Calculated properties

When a Ta_{Ge} center (site 2 of 3) in IrGe₄ (#152) (1-in-24 replacement) is calculated with r2SCAN, the density of states within about 0.4 eV of the Fermi level is 0.210 states/eV per atom.
When TiSn₂TaS₈ (#10) is calculated with r²SCAN+D3(BJ), the volume is 21.6 Å³ per atom.
We ran r2SCAN on the (100) surface of Y2Au2Pb (P42/mnm) (4.0 Å film) and found that its density of states within about 0.4 eV of the Fermi level is 0.627 states/eV per atom.
When a V_{Sr}⁰ center in Sr₂Ru₃O₈ (#12) (26-atom simulation cell) is calculated with r2SCAN (remark: doubtful), the density of states within about 0.4 eV of the Fermi level is 0.346 states/eV per atom, the spin polarisation near the Fermi level is -23.72 %, the net spin moment of the cell is 8.415 μB and the largest spin moment on one atom is 1.435 μB.
When TaMoN₂ (#164) is calculated with r2SCAN, the lattice constant a is 2.885 Å, the lattice constant c is 5.775 Å, the density is 12.16 g/cm³, the mean distance to the nearest neighbour is 2.203 Å and the shortest distance between two atoms is 2.202 Å.
We ran HSE06+D3(BJ) on a two-dimensional structure of HfPt₄S₄Se₆ (#8) (number of layers: 2) (remark: doubtful) and found that its electron affinity is 4.66 eV.
We ran r2SCAN on the ZnInAsTe (112̄0) surface (#160) (t_film = 8.6 Å) and found that its ionization energy is 5.30 eV.
We ran r2SCAN on a V_{Al}⁰ center in CaPt₂AlGe (#129) (30-atom simulation cell) and found that its density of states within about 0.4 eV of the Fermi level is 0.493 states/eV per atom.
When a Si_{Ga} center in Sc₂Cu₃Ga (#166) (1-in-4 replacement) is calculated with HSE06, the substitution energy is -0.24 eV.
When a (001) surface slab of Mo₂Pd₃ (≈10-Å-thick layer, film plane {100} in the underlying cubic frame, outermost Pd exchanged for Pt) is calculated with r2SCAN, the density of states within about 0.2 eV of the Fermi level is 0.912 states/eV per atom.
When the MoGe₂ (0001) surface (#180) (t_film = 13.5 Å) is calculated with LAK, the work function is 4.19 eV.
We ran mBEEF on a sheet of ZrSHCl (R3m) (2 layers) and found that its electron effective mass is 3.82 electron masses.
When an As_{P} center (site 5 of 5) in Ba₂P₇Br (#11) (1-in-28 replacement) is calculated with PBE0, the theoretical widest gap near the Fermi level is 3.084 eV and the theoretical gap between filled and empty levels is 3.084 eV.
We ran SOGGA on a (110) film of IrCo2Al (about 7 Å thick, with Ag for the outermost Al) and found that its density of states within about 0.2 eV of the Fermi level is 1.329 states/eV per atom, its spin polarisation near the Fermi level is -23.97 % and its largest spin moment on one atom is 1.257 μB.
In the lab, bulk PbVO3Cl (Pnma) shows a band gap of 2.25 eV (powder, diffuse reflectance). We ran HSE06 on the PbVO₃Cl (001) surface (#62) (t_film = 7.1 Å) and found that its theoretical band gap is 3.75 eV.
When BaSr₂Lu₄O₉ (#155) is calculated with SevenNet-l3i5 (machine-learned potential), the elastic Debye temperature is 361.7 K.